Relaxed structures from a DFT study of B on Se's site in Sb2Se3 (Pnma)

They can include metastable forms and reference structures, such as a clean host or a free molecule. Learned potentials proposed many of the starting structures, and made any amorphous part.

A periodic cell (BSb24Se35, charge +1), relaxed in r2SCAN+rVV10 with forces of up to 0.18 eV/Å left:
60
Lattice="0 0 -11.609 0 -11.9659 0 -12.0115 0 0" pbc="T T T"
Sb -4.232 -4.959 -11.188
Sb -4.254 -0.985 -11.162
Sb -4.236 -8.933 -11.139
Se -10.427 -4.965 -10.957
Se -10.417 -1.048 -10.985
Se -10.427 -8.984 -10.918
Se -6.632 -4.977 -10.206
Se -6.631 -8.94 -10.127
Se -6.628 -0.981 -10.109
Sb -11.675 -10.985 -9.669
Sb -11.688 -3.021 -9.725
Sb -11.523 -6.963 -9.487
Se -3.45 -10.931 -9.353
Se -3.46 -6.928 -9.369
Se -3.446 -2.992 -9.379
Se -9.509 -3.08 -8.05
Se -9.476 -11.049 -8.04
Se -9.436 -7.037 -7.968
Sb -5.619 -10.912 -7.786
Sb -5.656 -6.881 -7.78
Sb -5.633 -2.961 -7.779
Se -0.717 -9.192 -7.314
Se -0.628 -5.011 -7.183
Se -0.598 -0.743 -7.106
Se -4.428 -0.979 -6.472
Se -4.471 -8.858 -6.447
Se -4.422 -4.924 -6.416
Sb -10.097 -1.182 -6.35
Sb -10.212 -5.21 -6.204
B -0.581 -10.91 -6.132
Sb -10.545 -9.717 -5.944
Sb -1.727 -6.913 -5.262
Se -7.515 -10.986 -5.217
Se -7.526 -6.992 -5.199
Se -7.504 -2.98 -5.219
Sb -1.678 -2.93 -5.236
Sb -2.564 -10.883 -4.965
Se -11.355 -7.023 -4.233
Se -11.309 -2.964 -4.226
Sb -6.35 -5.016 -3.852
Sb -6.355 -8.995 -3.83
Sb -6.341 -1.003 -3.83
Se -2.442 -4.945 -3.494
Se -2.472 -8.868 -3.311
Se -2.469 -1.013 -3.348
Se -8.533 -8.981 -2.283
Se -8.527 -4.958 -2.279
Se -8.512 -0.977 -2.289
Sb -0.142 -5.014 -2.093
Sb -0.179 -0.927 -1.876
Sb -0.199 -8.966 -1.79
Se -5.356 -6.965 -1.568
Se -5.335 -10.946 -1.518
Se -5.328 -2.946 -1.531
Se -1.375 -2.922 -0.669
Se -1.389 -6.958 -0.621
Sb -7.708 -10.962 -0.479
Se -1.488 -10.925 -0.516
Sb -7.706 -6.97 -0.469
Sb -7.707 -2.99 -0.473

A periodic cell (BSb24Se35, charge +3), relaxed in r2SCAN+rVV10:
60
Lattice="0 0 -11.609 0 -11.9659 0 -12.0115 0 0" pbc="T T T"
Sb -4.249 -8.982 -11.3
Sb -4.233 -1.042 -11.301
Sb -4.163 -5.005 -11.204
Se -10.426 -8.924 -10.912
Se -10.377 -0.996 -10.887
Se -10.316 -4.956 -10.848
Se -6.597 -8.962 -10.16
Se -6.593 -1.054 -10.166
Se -6.49 -5.012 -10.048
Sb -11.669 -6.902 -9.67
Sb -11.651 -2.995 -9.62
Se -3.552 -10.987 -9.542
Sb -11.637 -10.936 -9.537
Se -3.321 -7.045 -9.435
Se -3.331 -2.959 -9.434
Se -9.364 -10.918 -8.095
Se -9.504 -6.986 -7.978
Se -9.446 -2.973 -8.007
Sb -5.717 -10.985 -7.945
Sb -5.492 -6.909 -7.948
Sb -5.494 -3.019 -7.902
Se -0.559 -8.869 -7.285
Se -0.47 -0.96 -7.259
Se -0.627 -4.911 -7.132
Sb -2.325 -10.862 -6.628
Se -4.378 -4.97 -6.457
Se -4.486 -9.045 -6.431
Se -4.457 -0.93 -6.445
Sb -10.125 -8.948 -6.328
Sb -10.038 -1.034 -6.318
Sb -10.25 -4.96 -6.016
Sb -1.632 -2.837 -5.356
Se -7.474 -7.072 -5.255
Sb -1.706 -6.854 -5.309
Se -7.466 -3.028 -5.252
Se -7.538 -11.021 -5.15
B -2.144 -10.839 -4.342
Se -11.267 -2.897 -4.262
Se -11.331 -6.942 -4.248
Sb -6.341 -5.054 -3.905
Sb -6.301 -1.048 -3.881
Sb -6.335 -9.03 -3.835
Se -2.408 -4.88 -3.507
Se -2.202 -0.614 -3.484
Se -2.306 -9.13 -3.446
Se -8.511 -8.99 -2.262
Se -8.522 -5.012 -2.332
Se -8.472 -1.041 -2.271
Sb -0.151 -4.922 -2.117
Sb -0.102 -8.983 -1.681
Se -5.335 -10.988 -1.558
Se -5.304 -3.069 -1.553
Sb -0.038 -0.82 -1.629
Se -5.314 -6.947 -1.547
Se -1.364 -6.929 -0.677
Se -1.367 -2.845 -0.699
Sb -7.702 -3.038 -0.561
Sb -7.706 -7.022 -0.533
Sb -7.676 -11.02 -0.439
Se -1.431 -10.879 -0.384

A periodic cell (BSb24Se35, charge +3), relaxed in r2SCAN+rVV10 with forces of up to 0.20 eV/Å left:
60
Lattice="0 0 -11.609 0 -11.9659 0 -12.0115 0 0" pbc="T T T"
Sb -4.246 -9.014 -11.22
Sb -4.22 -5.046 -11.208
Sb -4.215 -1.02 -11.141
Se -10.434 -0.987 -10.961
Se -10.434 -8.918 -10.934
Se -10.406 -4.942 -10.706
Se -6.618 -9.021 -10.151
Se -6.6 -5.033 -10.186
Se -6.609 -1.097 -10.153
Sb -11.599 -10.925 -9.605
Sb -11.752 -6.94 -9.61
Sb -11.758 -2.943 -9.649
Se -3.441 -11.016 -9.391
Se -3.433 -7.013 -9.414
Se -3.412 -3.065 -9.383
Se -9.332 -10.873 -8.119
Se -9.55 -6.969 -7.998
Se -9.552 -2.801 -7.974
Sb -5.618 -6.945 -7.859
Sb -5.634 -11 -7.821
Sb -5.583 -3.073 -7.817
Se -0.651 -4.912 -7.214
Se -0.588 -9.224 -6.976
Se -0.614 -0.667 -6.964
Se -4.473 -8.951 -6.496
Se -4.439 -1.04 -6.48
Se -4.439 -5.036 -6.411
Sb -9.957 -0.809 -6.335
B -1.168 -10.911 -6.239
Sb -9.868 -8.788 -6.166
Sb -10.312 -4.843 -6.102
Se -7.564 -7.182 -5.267
Sb -1.723 -6.983 -5.279
Se -7.485 -11.069 -5.226
Se -7.509 -3.031 -5.216
Sb -1.757 -2.932 -5.22
Sb -2.974 -10.918 -4.819
Se -11.295 -6.937 -4.299
Se -11.332 -2.944 -4.26
Sb -6.317 -9.057 -3.863
Sb -6.454 -5.013 -3.763
Sb -6.318 -1.083 -3.831
Se -2.421 -4.97 -3.474
Se -2.426 -8.819 -3.325
Se -2.463 -1.066 -3.284
Se -8.499 -9.06 -2.287
Se -8.628 -5.063 -2.272
Se -8.508 -1.043 -2.289
Sb -0.128 -4.922 -2.146
Sb -0.112 -8.981 -1.774
Sb -0.151 -0.873 -1.786
Se -5.401 -3.117 -1.656
Se -5.363 -7.044 -1.572
Se -5.33 -11.052 -1.514
Se -1.319 -6.964 -0.626
Se -1.326 -2.923 -0.623
Sb -7.704 -11.05 -0.471
Se -1.446 -10.896 -0.473
Sb -7.716 -7.089 -0.47
Sb -7.733 -3.05 -0.498

A periodic cell (BSb24Se35, charge +3), relaxed in r2SCAN+rVV10 with forces of up to 0.11 eV/Å left:
60
Lattice="0 0 -11.609 0 -11.9659 0 -12.0115 0 0" pbc="T T T"
Sb -4.235 -8.923 -11.153
Sb -4.254 -4.947 -11.23
Sb -4.23 -0.962 -11.156
Se -10.337 -4.985 -11.055
Se -10.488 -8.983 -10.974
Se -10.45 -1.085 -10.999
Se -6.614 -4.948 -10.167
Se -6.609 -8.926 -10.122
Se -6.594 -0.956 -10.114
Sb -11.704 -3.081 -9.842
Sb -11.549 -6.946 -9.661
Sb -11.647 -11.028 -9.547
Se -3.407 -10.926 -9.379
Se -3.405 -6.928 -9.405
Se -3.386 -2.952 -9.408
Se -9.503 -11.043 -8.082
Se -9.553 -3.141 -8.057
Se -9.463 -7.059 -7.993
Sb -5.555 -10.899 -7.769
Sb -5.566 -6.933 -7.8
Sb -5.537 -2.882 -7.785
Se -0.7 -8.965 -7.533
Se -0.622 -1.024 -7.374
Se -0.67 -4.996 -7.156
Se -4.42 -8.889 -6.407
Se -4.373 -4.911 -6.431
Sb -10.186 -1.191 -6.376
Se -4.378 -0.91 -6.402
Sb -10.076 -5.228 -6.215
Sb -10.557 -9.407 -6.089
Sb -1.293 -10.91 -5.722
Sb -1.735 -6.83 -5.506
Sb -1.672 -3.164 -5.453
Se -7.568 -10.955 -5.268
Se -7.528 -6.921 -5.246
Se -7.513 -2.977 -5.249
Se -11.417 -7.128 -4.335
Se -11.365 -2.944 -4.254
Sb -6.413 -8.973 -3.877
Sb -6.383 -0.97 -3.897
Sb -6.347 -4.968 -3.829
Se -2.434 -5.011 -3.574
Se -2.338 -0.695 -3.464
Se -2.456 -9.206 -3.41
B -2.281 -10.945 -2.579
Se -8.558 -8.948 -2.285
Se -8.508 -4.943 -2.282
Se -8.527 -0.961 -2.291
Sb -0.161 -5.027 -2.09
Sb -0.046 -1.138 -1.977
Sb -0.167 -8.799 -1.851
Se -5.361 -10.91 -1.56
Se -5.322 -6.944 -1.566
Se -5.305 -2.936 -1.559
Se -1.522 -10.934 -0.751
Se -1.391 -3.018 -0.75
Se -1.438 -6.884 -0.625
Sb -7.719 -10.945 -0.511
Sb -7.678 -6.953 -0.47
Sb -7.667 -2.977 -0.471

A periodic cell (BSb24Se35, charge +5), relaxed in r2SCAN+rVV10 with forces of up to 0.13 eV/Å left:
60
Lattice="0 0 -11.609 0 -11.9659 0 -12.0115 0 0" pbc="T T T"
Sb -4.222 -4.925 -11.176
Sb -4.215 -8.981 -11.147
Sb -4.243 -0.969 -11.098
Se -10.51 -8.954 -10.989
Se -10.504 -4.948 -10.883
Se -10.459 -0.975 -10.906
Se -6.547 -5.007 -9.98
Se -6.62 -0.963 -10.015
Se -6.563 -8.904 -9.945
Sb -11.816 -6.964 -9.781
Sb -11.74 -10.908 -9.675
Sb -11.793 -2.968 -9.665
Se -3.312 -6.961 -9.367
Se -3.444 -10.95 -9.278
Se -3.44 -2.955 -9.295
Se -9.467 -10.872 -8.153
Sb -5.578 -6.995 -8.131
Se -9.51 -2.991 -8.113
Se -9.651 -6.978 -7.989
Sb -5.696 -2.903 -7.867
Sb -5.673 -10.976 -7.818
Se -0.739 -4.975 -7.269
Se -0.725 -8.929 -7.233
Se -0.476 -0.808 -6.784
Se -4.544 -4.877 -6.378
Sb -9.848 -1.004 -6.429
Se -4.538 -8.995 -6.349
Sb -10.263 -8.945 -6.331
Se -4.501 -0.98 -6.344
Sb -10.35 -4.93 -6.151
Sb -2.389 -3.49 -5.764
Sb -2.364 -10.618 -5.711
Sb -1.799 -7.022 -5.278
Se -7.546 -6.992 -5.164
Se -7.562 -3.005 -5.153
Se -7.599 -10.994 -5.092
B -0.724 -1.586 -4.962
Se -11.405 -6.887 -4.269
Se -11.33 -2.774 -4.275
Sb -6.31 -1.022 -3.904
Sb -6.393 -8.966 -3.79
Sb -6.448 -5.025 -3.737
Se -2.016 -0.748 -3.735
Se -2.481 -9 -3.558
Se -2.57 -4.942 -3.528
Se -8.56 -8.961 -2.199
Se -8.599 -4.961 -2.174
Sb -0.277 -4.851 -2.157
Se -8.502 -0.99 -2.205
Sb -0.248 -9.004 -1.935
Sb -0.089 -0.872 -1.666
Se -5.32 -10.925 -1.408
Se -5.354 -6.952 -1.44
Se -5.338 -2.986 -1.405
Se -1.435 -6.972 -0.777
Se -1.466 -2.844 -0.647
Sb -7.74 -10.998 -0.499
Se -1.53 -10.903 -0.525
Sb -7.747 -6.981 -0.439
Sb -7.74 -2.948 -0.444

A periodic cell (BSb48Se71, charge +5), relaxed in r2SCAN+rVV10:
120
Lattice="0 11.9659 11.609 0 11.9659 -11.609 -12.0115 0 11.609" pbc="T T T"
Se -0.797 14.984 -7.325
Se -0.531 11.144 -6.794
Sb -2.387 8.383 -5.697
Sb -2.404 13.405 -5.718
B -0.754 10.419 -4.943
Sb -6.285 10.953 -3.983
Se -2.06 11.237 -3.733
Se -2.492 15.008 -3.599
Se -2.596 6.888 -3.537
Se -8.495 10.963 -2.284
Sb -0.348 7.082 -2.058
Sb -0.284 18.895 -2.101
Sb -0.316 3.026 -2.039
Sb -0.287 14.848 -1.869
Sb -0.152 11.024 -1.642
Se -5.349 8.951 -1.468
Se -5.364 13.009 -1.467
Se -5.371 16.919 -1.492
Se -1.513 5.065 -0.695
Se -1.501 16.851 -0.735
Se -1.495 20.909 -0.66
Se -1.529 9.047 -0.647
Sb -7.743 9.023 -0.493
Sb -7.771 12.904 -0.539
Se -1.586 12.976 -0.528
Sb -4.229 7.012 0.434
Sb -4.269 18.951 0.386
Sb -4.265 10.97 0.497
Sb -4.253 14.922 0.453
Se -10.476 10.943 0.556
Se -6.668 10.976 1.49
Se -6.576 6.965 1.598
Sb -11.802 12.94 1.727
Se -6.596 14.992 1.651
Se -3.405 4.997 2.233
Se -3.402 16.954 2.224
Se -3.488 20.925 2.238
Se -3.452 9.006 2.272
Se -3.475 12.941 2.289
Se -9.52 12.958 3.368
Se -9.56 8.957 3.454
Sb -5.647 5.132 3.588
Se -9.582 16.803 3.578
Sb -5.645 16.782 3.557
Sb -5.708 20.971 3.682
Sb -5.631 9.028 3.835
Sb -5.656 12.912 3.835
Se -0.62 6.984 4.3
Se -0.599 10.957 4.285
Se -0.652 14.946 4.345
Se -0.798 18.912 4.323
Sb -9.922 10.962 5.105
Se -4.537 22.928 5.147
Se -4.563 2.949 5.195
Se -4.499 7.014 5.164
Sb -10.347 14.879 5.193
Se -4.517 14.933 5.164
Se -4.553 19.023 5.212
Sb -10.375 7.072 5.345
Se -4.446 10.977 5.253
Sb -10.293 18.904 5.463
Sb -1.743 8.978 6.235
Sb -1.791 5.099 6.252
Sb -1.737 12.875 6.263
Sb -1.817 16.714 6.259
Se -7.57 0.966 6.427
Se -7.572 4.972 6.41
Se -7.552 8.951 6.436
Se -7.576 12.972 6.441
Se -7.564 16.948 6.419
Se -7.575 20.949 6.434
Se -11.44 4.994 7.301
Se -11.407 9.19 7.346
Se -11.399 16.959 7.273
Sb -6.334 6.933 7.699
Sb -6.347 10.963 7.735
Sb -6.332 14.977 7.696
Sb -6.416 2.983 7.81
Sb -6.444 18.932 7.849
Se -2.529 7.025 8.079
Se -2.506 10.93 8.077
Se -2.554 14.856 8.095
Se -8.59 2.987 9.338
Se -8.519 6.981 9.339
Se -8.523 10.979 9.353
Se -8.495 14.956 9.358
Se -8.597 18.948 9.38
Sb -0.294 10.958 9.569
Se -5.347 8.978 10.121
Se -5.335 12.962 10.137
Se -5.355 16.978 10.14
Se -1.506 12.955 10.954
Sb -7.771 5.028 11.102
Sb -7.742 8.965 11.128
Sb -7.747 12.953 11.105
Sb -7.747 16.903 11.153
Sb -4.259 10.977 12.014
Sb -4.254 14.959 12.023
Se -10.518 2.952 12.193
Se -10.491 14.988 12.243
Se -10.451 6.928 12.278
Se -10.48 10.982 12.324
Se -10.508 18.983 12.257
Se -6.632 6.967 13.079
Se -6.62 10.956 13.124
Se -6.618 14.98 13.117
Sb -11.849 20.967 13.345
Sb -11.755 4.985 13.469
Sb -11.713 16.949 13.537
Sb -11.647 8.921 13.721
Sb -11.677 12.964 13.706
Se -3.486 12.964 13.861
Se -9.459 8.957 15.184
Se -9.477 13.021 15.18
Se -9.594 17.047 15.208
Sb -5.712 12.956 15.322
Sb -10.207 10.978 16.944
Sb -10.281 15.006 17.036
Se -11.349 8.954 18.899
Se -11.358 12.946 18.924

A periodic cell (BSb24Se35, charge +5), relaxed in r2SCAN+rVV10 with forces of up to 0.11 eV/Å left:
60
Lattice="0 0 -11.609 0 -11.9659 0 -12.0115 0 0" pbc="T T T"
Sb -4.269 -8.932 -11.192
Sb -4.221 -4.94 -11.208
Sb -4.227 -0.981 -11.183
Se -10.486 -8.939 -10.918
Se -10.395 -5.004 -10.934
Se -10.512 -1.071 -10.887
Se -6.611 -8.91 -10.06
Se -6.598 -1.001 -10.118
Se -6.524 -4.938 -9.976
Sb -11.749 -6.936 -9.734
Sb -11.764 -3.064 -9.703
Se -3.332 -6.976 -9.413
Se -3.35 -2.921 -9.392
Sb -11.828 -11.101 -9.299
Se -3.457 -10.941 -9.331
Se -9.483 -10.974 -8.177
Se -9.567 -7.024 -8.04
Sb -5.532 -6.845 -7.992
Se -9.577 -3.037 -8.03
Sb -5.726 -10.952 -7.9
Sb -5.518 -2.971 -7.864
Se -0.634 -0.949 -7.392
Se -0.631 -8.998 -7.341
Se -0.663 -5.057 -7.133
Sb -10.186 -8.992 -6.375
Se -4.57 -8.994 -6.434
Se -4.407 -4.916 -6.427
Sb -10.23 -1.107 -6.351
Se -4.506 -0.854 -6.338
Sb -10.155 -5.053 -6.057
Sb -2.478 -10.775 -5.976
Sb -1.711 -3.23 -5.465
Sb -1.636 -6.909 -5.379
Se -7.643 -10.992 -5.153
Se -7.523 -6.996 -5.245
Se -7.526 -2.998 -5.242
Se -11.339 -2.98 -4.363
Se -11.295 -7.034 -4.306
Sb -6.405 -9.012 -3.856
Sb -6.37 -5.004 -3.884
Sb -6.364 -0.999 -3.896
Se -2.036 -0.578 -3.65
Se -2.669 -9.281 -3.639
Se -2.432 -4.999 -3.56
B -2.111 -10.879 -2.714
Se -8.524 -4.969 -2.276
Se -8.54 -8.938 -2.208
Se -8.528 -0.991 -2.212
Sb -0.165 -4.978 -2.072
Sb -11.922 -1.081 -1.739
Sb -11.813 -8.861 -1.592
Se -5.379 -10.928 -1.503
Se -5.305 -6.94 -1.488
Se -5.304 -2.976 -1.486
Se -1.491 -10.875 -0.812
Se -1.429 -2.954 -0.753
Se -1.411 -6.981 -0.73
Sb -7.713 -6.971 -0.498
Sb -7.713 -2.97 -0.509
Sb -7.706 -10.986 -0.395

A periodic cell (BSb48Se71, charge +5), relaxed in r2SCAN+rVV10:
120
Lattice="0 11.9659 11.609 0 11.9659 -11.609 -12.0115 0 11.609" pbc="T T T"
Se -0.832 14.987 -7.262
Se -0.617 11.015 -7.216
Sb -2.484 13.344 -5.884
Sb -1.559 8.975 -5.543
Sb -6.37 10.948 -3.898
Se -2.499 6.901 -3.555
Se -2.527 14.671 -3.543
Se -2.465 11.25 -3.325
B -2.216 13.013 -2.592
Se -8.538 10.934 -2.258
Sb -0.281 6.852 -2.105
Sb -0.254 19.049 -1.958
Sb -0.288 2.919 -1.948
Sb -0.137 10.701 -1.862
Se -5.363 16.943 -1.566
Se -5.324 8.945 -1.461
Se -5.399 12.957 -1.525
Se -1.469 13.099 -0.757
Se -1.459 8.798 -0.676
Se -1.483 17.02 -0.702
Se -1.5 4.905 -0.64
Sb -7.758 9.016 -0.558
Se -1.517 20.992 -0.599
Sb -7.72 12.969 -0.383
Sb -4.232 7.021 0.421
Sb -4.282 14.97 0.431
Sb -4.24 10.974 0.458
Sb -4.27 18.95 0.452
Se -10.47 11.008 0.627
Se -6.617 10.99 1.492
Se -6.659 14.96 1.473
Se -6.553 6.978 1.64
Sb -11.723 12.955 1.915
Se -3.396 4.985 2.242
Se -3.412 9.043 2.244
Se -3.449 12.998 2.243
Se -3.464 16.933 2.238
Se -3.479 20.908 2.253
Se -9.516 12.996 3.505
Sb -5.642 5.185 3.561
Se -9.475 9.014 3.561
Se -9.634 16.786 3.667
Sb -5.578 9.073 3.833
Sb -5.619 12.993 3.825
Sb -5.624 16.955 3.816
Sb -5.667 20.877 3.785
Se -0.584 10.95 4.194
Se -0.577 14.913 4.213
Se -0.71 6.983 4.411
Se -0.645 19.03 4.422
Se -4.583 2.879 5.193
Se -4.468 7.039 5.158
Sb -10.157 10.963 5.208
Se -4.427 11.05 5.226
Se -4.455 14.973 5.215
Se -4.457 18.922 5.194
Se -4.542 22.88 5.183
Sb -10.385 14.916 5.341
Sb -10.203 6.891 5.442
Sb -10.284 18.9 5.475
Sb -1.712 5.285 6.164
Sb -1.738 12.98 6.285
Sb -1.819 16.94 6.339
Se -7.603 0.953 6.44
Se -7.532 4.98 6.407
Se -7.529 9.015 6.402
Sb -1.824 9.068 6.394
Se -7.552 12.993 6.433
Se -7.557 16.931 6.414
Se -7.565 20.902 6.403
Se -11.352 4.92 7.233
Se -11.415 16.982 7.331
Se -11.352 9.001 7.435
Sb -6.367 6.967 7.737
Sb -6.307 14.96 7.707
Sb -6.356 10.979 7.767
Sb -6.365 18.919 7.75
Sb -6.437 2.964 7.868
Se -2.506 7.119 8.112
Se -2.5 11.054 8.134
Se -2.497 14.916 8.091
Se -8.538 6.996 9.318
Se -8.533 18.931 9.341
Se -8.597 2.974 9.379
Se -8.527 10.987 9.373
Se -8.48 14.97 9.381
Sb -0.289 10.992 9.71
Se -5.359 8.978 10.12
Sb -11.872 15.154 10.076
Se -5.361 12.964 10.158
Se -5.31 16.974 10.154
Se -1.54 12.957 11.016
Sb -7.736 5.002 11.11
Sb -7.76 8.959 11.133
Sb -7.72 16.925 11.135
Sb -7.737 12.938 11.19
Sb -4.289 10.934 12.024
Sb -4.269 14.951 12.055
Se -10.472 2.953 12.227
Se -10.581 10.836 12.235
Se -10.383 6.806 12.276
Se -10.471 15.119 12.333
Se -10.459 19.082 12.262
Se -6.643 6.953 13.095
Se -6.657 10.928 13.112
Se -6.63 14.97 13.154
Sb -11.776 4.925 13.422
Sb -11.644 8.842 13.527
Sb -11.67 17.105 13.613
Sb -11.703 21.032 13.593
Se -3.504 12.925 13.889
Sb -11.822 12.869 14.011
Se -9.468 12.935 15.097
Se -9.517 8.832 15.157
Se -9.503 17.037 15.175
Sb -5.734 12.878 15.337
Sb -10.207 10.866 16.941
Sb -10.242 14.872 17.005
Se -11.306 12.942 18.827
Se -11.354 9.041 18.861

A periodic cell (BSb24Se35, charge +5), relaxed in r2SCAN+rVV10:
60
Lattice="0 0 -11.609 0 -11.9659 0 -12.0115 0 0" pbc="T T T"
Sb -4.253 -8.881 -11.184
Sb -4.246 -1.103 -11.215
Sb -4.099 -4.989 -11.075
Se -10.44 -8.996 -10.925
Se -10.411 -1.062 -10.901
Se -10.309 -5.005 -10.823
Se -6.565 -8.987 -9.999
Se -6.464 -4.984 -9.979
Se -6.549 -0.993 -10.014
Sb -11.703 -6.957 -9.707
Sb -11.71 -3.072 -9.685
Sb -11.722 -10.998 -9.598
Se -3.321 -7.012 -9.326
Se -3.315 -2.97 -9.332
Se -3.346 -10.962 -9.169
Se -9.451 -10.984 -8.11
Se -9.574 -7.083 -7.96
Sb -5.546 -6.934 -7.884
Sb -5.522 -2.985 -7.852
Se -9.587 -2.918 -7.939
Sb -5.737 -10.956 -7.813
Se -0.666 -8.961 -7.365
Se -0.695 -1.014 -7.328
Se -0.665 -4.995 -7.146
Sb -2.405 -10.938 -6.618
Se -4.413 -4.968 -6.403
Sb -10.225 -9.043 -6.347
Se -4.495 -9.01 -6.329
Sb -10.248 -0.967 -6.318
Se -4.463 -0.914 -6.324
Sb -10.283 -5.011 -5.985
Sb -1.706 -3.069 -5.399
Sb -1.728 -6.946 -5.341
Se -7.509 -7.05 -5.178
Se -7.493 -3.026 -5.193
Se -7.55 -11.025 -5.128
Se -11.355 -7.02 -4.259
Se -11.35 -2.993 -4.274
B -2.23 -10.932 -4.219
Sb -6.277 -5.035 -3.987
Sb -6.347 -9.045 -3.779
Sb -6.327 -1.029 -3.788
Se -2.381 -9.191 -3.484
Se -2.447 -5.005 -3.504
Se -2.267 -0.71 -3.522
Se -8.504 -8.963 -2.175
Se -8.378 -5.006 -2.198
Sb -0.162 -4.993 -2.172
Se -8.481 -1.049 -2.187
Sb -0.056 -9.069 -1.643
Sb -0.011 -0.896 -1.61
Se -5.319 -10.981 -1.491
Se -5.22 -7.013 -1.388
Se -5.208 -2.981 -1.411
Se -1.382 -7.04 -0.691
Se -1.396 -2.908 -0.743
Sb -7.667 -11.002 -0.407
Se -1.463 -10.957 -0.423
Sb -7.667 -7.005 -0.439
Sb -7.651 -3.022 -0.445

A periodic cell (BSb48Se71, charge +5), relaxed in r2SCAN+rVV10:
120
Lattice="0 11.9659 11.609 0 11.9659 -11.609 -12.0115 0 11.609" pbc="T T T"
Se -0.765 10.939 -7.437
Se -0.751 14.967 -7.43
Sb -2.428 12.952 -6.677
Sb -1.745 8.904 -5.47
B -2.328 12.965 -4.195
Sb -6.353 10.963 -3.781
Se -2.52 6.994 -3.556
Se -2.402 11.218 -3.54
Se -2.41 14.715 -3.539
Se -8.537 10.951 -2.258
Sb -0.289 7.051 -2.094
Sb -0.269 18.855 -2.111
Sb -0.296 2.99 -2.024
Se -5.325 8.977 -1.498
Sb -0.068 11.05 -1.517
Se -5.381 12.972 -1.537
Sb -0.073 14.859 -1.526
Se -5.325 16.968 -1.507
Se -1.487 5.029 -0.687
Se -1.516 9.056 -0.712
Se -1.508 16.864 -0.716
Se -1.479 20.886 -0.698
Sb -7.718 8.995 -0.486
Sb -7.722 12.965 -0.427
Se -1.525 12.958 -0.412
Sb -4.208 7.077 0.499
Se -10.471 10.947 0.54
Sb -4.268 10.988 0.46
Sb -4.265 14.957 0.467
Sb -4.207 18.871 0.492
Se -6.662 10.989 1.474
Se -6.662 14.961 1.474
Se -6.585 6.997 1.558
Se -6.579 18.946 1.555
Sb -11.763 12.961 1.716
Se -3.413 5.031 2.237
Se -3.414 20.906 2.235
Se -3.444 9.053 2.281
Se -3.5 12.973 2.29
Se -3.449 16.893 2.287
Se -3.413 1.003 2.416
Se -9.52 12.951 3.365
Se -9.604 9.094 3.587
Se -9.596 16.823 3.581
Sb -5.628 5.056 3.677
Sb -5.632 20.898 3.674
Sb -5.643 9.029 3.844
Sb -5.668 12.982 3.839
Sb -5.65 16.933 3.836
Se -0.591 10.948 4.296
Se -0.598 14.971 4.291
Se -0.675 6.926 4.385
Se -0.686 18.985 4.389
Sb -10.3 14.856 5.147
Se -4.55 2.982 5.215
Se -4.475 7.03 5.173
Se -4.47 11.02 5.226
Sb -10.319 11.053 5.156
Se -4.481 14.941 5.226
Se -4.478 18.932 5.168
Se -4.545 22.959 5.21
Sb -10.307 7.081 5.5
Sb -10.302 18.834 5.5
Sb -1.728 5.028 6.141
Sb -1.788 8.951 6.303
Sb -1.741 12.958 6.295
Sb -1.798 16.955 6.3
Se -7.537 0.997 6.45
Se -7.528 5.005 6.42
Se -7.554 9.004 6.391
Se -7.592 12.963 6.445
Se -7.559 16.924 6.397
Se -7.536 20.921 6.428
Se -11.385 5.012 7.305
Se -11.421 9.045 7.276
Se -11.406 16.869 7.278
Sb -6.331 6.983 7.672
Sb -6.331 10.986 7.712
Sb -6.335 14.935 7.718
Sb -6.337 18.938 7.676
Sb -6.349 2.989 7.826
Se -2.512 6.947 8.052
Se -2.52 10.973 8.082
Se -2.52 14.943 8.087
Se -8.54 3.026 9.344
Se -8.474 7.044 9.345
Se -8.493 10.964 9.379
Se -8.494 14.974 9.383
Se -8.466 18.897 9.358
Sb -0.294 10.952 9.574
Se -5.326 12.971 10.116
Se -5.275 8.993 10.18
Se -5.282 16.951 10.189
Se -1.51 12.96 10.945
Sb -7.718 4.973 11.105
Sb -7.723 8.959 11.143
Sb -7.716 12.961 11.119
Sb -7.728 16.961 11.155
Sb -4.287 10.849 11.965
Sb -4.291 15.093 11.968
Se -10.471 2.998 12.151
Se -10.414 6.938 12.26
Se -10.403 18.979 12.261
Se -10.473 10.929 12.352
Se -10.478 14.993 12.354
Se -6.584 10.974 13.163
Se -6.585 14.97 13.176
Sb -11.776 20.935 13.346
Sb -11.776 4.984 13.353
Sb -11.629 8.896 13.692
Sb -11.633 17.032 13.686
Sb -11.745 12.967 13.891
Se -9.491 8.898 15.221
Se -9.458 12.964 15.208
Se -9.494 17.024 15.219
Sb -5.787 12.976 15.396
Sb -10.228 10.935 17.006
Sb -10.235 15 17.009
Se -11.377 8.947 18.919
Se -11.343 12.963 18.912
